Simulation summary

Cs3PtO4 (No. 139) by r2SCAN+rVV10 -> density 6.13 g/cm³, energy above competing phases -65 meV/atom, cohesive energy 3.75 eV/atom
LiZnHB2O5 (No. 1) by HSE06 hybrid DFT -> formation energy -2.08 eV/atom
Ca2VO3Cl (No. 129) by r2SCAN meta-GGA -> formation energy -2.90 eV/atom
Pa2O5 (I4/m) by r2SCAN meta-GGA -> density 9.36 g/cm³, cohesive energy 7.66 eV/atom [experimental value: Pa2O5 (cubic fluorite-related, Fm-3m): density 11.14 g/cm³]
BaAl2O4 (No. 19) by DD-r2SCANH with spin-orbit coupling -> calculated band gap 7.59 eV [experimental value: BaAl2O4 (P63): band gap 5.8 eV (approximate)]
Mn3Co5Al2 (No. 87) by r2SCAN meta-GGA -> density 7.51 g/cm³, cohesive energy 4.36 eV/atom, states at Fermi level 0.47 per eV per atom
LuAgH2 (P4mm) by r2SCAN meta-GGA -> magnetic moment 0.00 μB/atom
MnCoPtSi (No. 216) by r2SCAN meta-GGA -> density 10.75 g/cm³, cohesive energy 5.09 eV/atom, states at Fermi level 0.152 per eV per atom
Cd3P2 (No. 137) by r2SCAN+rVV10 -> volume 23.4 Å³/atom [experimental value: Cd3P2 (Pn-3m): volume 22.25 Å³/atom (diffraction)]
C14 Laves phase NbFe2 (P63/mmc) by r2SCAN meta-GGA -> density 8.25 g/cm³, energy above competing phases 3 meV/atom, cohesive energy 5.28 eV/atom, states at Fermi level 0.88 per eV per atom
2H-TaSe2 (P63/mmc) by optB86b-vdW -> formation energy -0.82 eV/atom
KGdAg4 (No. 216) by a learned potential, on a structure that the potential relaxed and DFT didn't -> volume by a learned potential, on a structure that it relaxed and DFT didn't 22.00 Å³ per atom, formation energy by a learned potential, on a structure that it relaxed and DFT didn't 0.096 eV per atom, energy above rivals by a learned potential, on a structure that it relaxed and DFT didn't 231 meV per atom